First-principles data

hexagonal BaPdO₃ in P6₃mc by r2SCAN+D3(BJ) => cell volume per atom 15 Å³ per atom
epsilon-tantalum nitride in P6̄2m by PET-OMat-S (machine-learned potential) => cell volume per atom 12 Å³ per atom; vs experiment: volume 11.34 Å³/atom (diffraction)
orthorhombic HfPt₇ in Fmmm by PBEsol => cell volume per atom 15 Å³ per atom
triclinic Nb₅Pt in P1̄ by r2SCAN+SOC => cell volume per atom 17 Å³ per atom